Calculated properties

| Formula | Space group | Method | Remark | Result | experiment |
|---|---|---|---|---|---|
| cubic CsPbBr₃ | - | CHGNet 0.3.0 (machine-learned potential) | - | volume per atom 43.8 Å³/atom | volume 40.45 Å³/atom (diffraction) |
| hexagonal Zn₂SeTe | P6̄m2 | DFT (PBE) | - | volume per atom 21.9 Å³/atom | - |
| tetragonal Ge₂ZrTiO₆ | P4/mmm | DFT (PBE) | without LO-TO splitting | top zone-centre optical mode 780 cm⁻¹ | - |
| trigonal HgPbSe₂ | P3m1 | DFT (LDA) | without LO-TO splitting | top zone-centre optical mode 177 cm⁻¹ | - |